First-principles data

[PBEsol] MgCd2ZnO4 (Pm): calculated band-gap energy = 0.49 eV
[HSE06@PBE] orthorhombic SnGe2SiO8 (Immm): calculated band-gap energy = 3.82 eV
[GW (G0W0@PBE)] rock-salt MgO, uniaxial ε_[111] = +3%, ε_⊥ = 0: calculated band-gap energy = 6.40 eV; vs measured: unstrained MgO (rocksalt, Fm-3m): band gap 7.77 eV (300 K)
[LDA] trigonal ScLaO3 (P3m1): calculated band-gap energy = 3.52 eV; vs measured: ScLaO3 (Pnma): band gap 6.0 eV (onset of optical conductivity)